Computed values

| formula | space group | theory | ΔH_f [eV atom⁻¹] | expt. |
|---|---|---|---|---|
| NaICl2 | R-3m, no. 166 | r2SCAN+rVV10 | -1.16 | - |
| KBeBO3 | C2/m, no. 12 | r2SCAN+rVV10 | -2.63 | - |
| Pb2GeF6 | P31m, no. 157 | r2SCAN | -2.40 | - |
| SrSb | Fm-3m, no. 225 | LDA | -0.71 | - |
| Zn2SnO4 | P4_122, no. 91 | r2SCAN | -1.73 | - |
| Li2Rh3Ge | R-3m, no. 166 | r2SCAN | -0.24 | - |
| Pb2Bi2HgTe5 | P-3m1, no. 164 | r2SCAN+rVV10 | -0.30 | - |
| RbOCN | Pnma, no. 62 | r2SCAN | -1.06 | - |
| YZrNi2H6 | Amm2, no. 38 | r2SCAN | -0.52 | - |
| AuSbSe | Pca2_1, no. 29 | r2SCAN+D4 | -0.14 | - |
| K2S3 | Cmc21 | r2SCAN+rVV10 | -0.97 | formation enthalpy -467 kJ/mol, or -0.969 eV per atom (at 298 K, from a table of recommended values) |
| Li2PbGeS4 | I-42m, no. 121 | r2SCAN | -0.95 | - |
| Sr2SnSe3 | P-3m1, no. 164 | r2SCAN+rVV10 | -1.70 | - |
| XeCl2 | P2/c, no. 13 | r2SCAN+D3 | -0.16 | - |
| Hf2MoGe2 | P4/mbm, no. 127 | r2SCAN | -0.68 | - |
| KAcThTe4S2 | I4mm, no. 107 | r2SCAN+rVV10 | -1.41 | - |
| Zn(OH)F | Cc, no. 9 | r2SCAN | -1.69 | - |
| BiSb3O6 | Cm, no. 8 | rev-vdW-DF2 | -1.33 | - |
| Mn3Pd3Ge2As | P-62m, no. 189 | r2SCAN | -0.39 | - |
| SrTaH3 | Pm-3m, no. 221 | PBE | 0.03 | - |
| NaHCl2 | R-3m | r2SCAN+rVV10 | -1.35 | - |
| ZrTeI | Pmmn, no. 59 | r2SCAN+rVV10 | -1.06 | - |
| NaZnZr2F11 | C2/m | r2SCAN | -3.64 | - |
| La3Si2 | Cmmm, no. 65 | r2SCAN | -0.60 | - |
| BiOI | Pnma, no. 62 | r2SCAN+rVV10 | -1.00 | - |
| K6HgTeSe3 | P6_3mc, no. 186 | r2SCAN+rVV10 | -1.17 | - |
| LiNiSb | P-3m1, no. 164 | PBEsol | -0.36 | - |
| LuAg2 | P6_222, no. 180 | r2SCAN | -0.21 | - |
| ZnP2S3 | P3 | r2SCAN+rVV10 | -0.40 | - |
| ordered PbZr0.25Ti0.75O3 | I4mm, no. 107 | HSE06 | -2.41 | - |
| Cs2Cd3Te4 | Ibam | r2SCAN | -0.89 | - |
| InTa2S4 | Imm2, no. 44 | r2SCAN | -1.11 | - |